Simulation summary

We ran rev-vdW-DF2 on triclinic PdPtSe2S2 (P-1) and found that its calculated lowest direct band-gap energy E_dir is 0.822 eV. We ran TPSS on LaGa2BO6 (R32) and found that its calculated lowest direct band-gap energy E_dir is 1.546 eV. When orthorhombic AuCsO (Cmcm) is calculated with DFT-HSE06, the calculated lowest direct band-gap energy E_dir is 2.553 eV. We ran PW91 on tetragonal NbLaO4 (P-4m2) and found that its calculated lowest direct band-gap energy E_dir is 2.083 eV. Experiment gives NbLaO4 (monoclinic fergusonite, C2/c) a band gap of 4.35 eV (powder, UV-vis diffuse reflectance). When rhombohedral LiBS2 (R3m) is calculated with DFT-PBE, the calculated lowest direct band-gap energy E_dir is 1.096 eV. We ran DFT-HSE06 on tetragonal Cd2SSe (P4/nmm) and found that its calculated lowest direct band-gap energy E_dir is 1.502 eV. When α-Al2O3 (-2.4% biaxial strain in the (0001) plane) is calculated with HSE06@PBE, the calculated lowest direct band-gap energy E_dir is 8.166 eV. In the lab, unstrained Al2O3 (α, R-3c) shows a band gap of 8.7 eV (single crystal). When Cs2AuInBr6 (Pmn21) is calculated with DFT (LDA), the calculated lowest direct band-gap energy E_dir is 0.449 eV. When monoclinic GeSi2O6 (C2) is calculated with PBEsol+D3(BJ), the calculated lowest direct band-gap energy E_dir is 4.887 eV. We ran GW (G0W0 from PBE) on cubic TaKO3 and found that its calculated lowest direct band-gap energy E_dir is 4.120 eV. Measurements on it find a smallest direct gap of 4.15 eV (295 K, spectroscopic ellipsometry). We ran GW (G0W0 from PBEsol) on trigonal AlGaN2 (P3m1) (+1% biaxial strain in the (0001) plane) and found that its calculated lowest direct band-gap energy E_dir is 4.219 eV. When monoclinic Mg3Cd2Se2Te3 (Cm) is calculated with B3LYP, the calculated lowest direct band-gap energy E_dir is 2.541 eV. We ran DFT (LDA) on wurtzite GaN (P63mc) and found that its calculated lowest direct band-gap energy E_dir is 2.113 eV. Measurements on it find a band gap of 3.39 eV (bulk). When monoclinic Ga2SeS (P21/m) is calculated with GW (G0W0 from PBE), the calculated lowest direct band-gap energy E_dir is 2.349 eV. We ran DFT-HSE06 on NaLiCrO4 (Cmcm) (+2.25% shear strain between [001] and [100]) and found that its calculated lowest direct band-gap energy E_dir is 4.028 eV. When trigonal GaInN2 (P3m1) (+4.5% biaxial strain in the (0001) plane) is calculated with revPBE, the calculated lowest direct band-gap energy E_dir is 0.362 eV. Measurements on In0.5Ga0.5N (alloy, wurtzite, P63mc) find a band gap of 1.75 eV (film, 295 K, optical absorption). When tetragonal ZnSnO2 (P4mm) is calculated with HSE06@PBE, the calculated lowest direct band-gap energy E_dir is 2.487 eV. When orthorhombic LaOH (Fddd) (at 12 GPa) is calculated with DFT-HSE06, the calculated lowest direct band-gap energy E_dir is 3.087 eV. We ran DFT-PBE on monoclinic SnGeO4 (P21/c) (+2% biaxial strain in the (001) plane) and found that its calculated lowest direct band-gap energy E_dir is 0.597 eV. When zinc-blende CdTe (F-43m) (at 1 GPa) is calculated with DFT (LDA), the calculated lowest direct band-gap energy E_dir is 0.783 eV. Experimentally, CdTe (zinc blende, F-43m) at ambient pressure has a band gap of 1.47 eV (298 K). We ran rev-vdW-DF2 on W4S3Se4Te (Cm) (+0.8% uniaxial strain along [010]) and found that its calculated lowest direct band-gap energy E_dir is 1.204 eV. We ran LDA (VWN) on tetragonal SiS2 (P42/nmc) and found that its calculated lowest direct band-gap energy E_dir is 1.747 eV. When AlB2N2P (Cm) is calculated with GW (G0W0 from PBE), the calculated lowest direct band-gap energy E_dir is 2.637 eV. We ran HSE06@PBE on monoclinic Al3GaIn2P6 (Cm) and found that its calculated lowest direct band-gap energy E_dir is 2.312 eV.